* Hf2GeO6 (I41/a): r2SCAN cell volume per atom 10.7 Å^3/atom
* AsSe2 (P21): r2SCAN+rVV10 cell volume per atom 26.0 Å^3/atom
* SiSn2Te6 (P21/c, no. 14): r2SCAN+rVV10 cell volume per atom 33.6 Å^3/atom
* CK4O3SSe (P3m1, no. 156): r2SCAN cell volume per atom 23.4 Å^3/atom
* Cu3HfO5 (P21, no. 4): r2SCAN cell volume per atom 11.0 Å^3/atom
* Al3NbO6 (Cmcm, no. 63): r2SCAN cell volume per atom 9.9 Å^3/atom
* MgMn2MoO6 (Pna21, no. 33): r2SCAN+U cell volume per atom 11.5 Å^3/atom
* Na3Sc2Se6Ti (P-3m1, no. 164): r2SCAN cell volume per atom 22.4 Å^3/atom
* GeTaO4 (P21/m): r2SCAN cell volume per atom 12.4 Å^3/atom
* Ni2Pd7Te (C2/m, no. 12): PBEsol cell volume per atom 14.6 Å^3/atom
* SiO2 (Cmc21): r2SCAN+rVV10 cell volume per atom 16.6 Å^3/atom; vs experimental value: volume = 16.90 Å³/atom (150 K, diffraction)
* Ti5Si3C (P63/mcm): r2SCAN cell volume per atom 13.8 Å^3/atom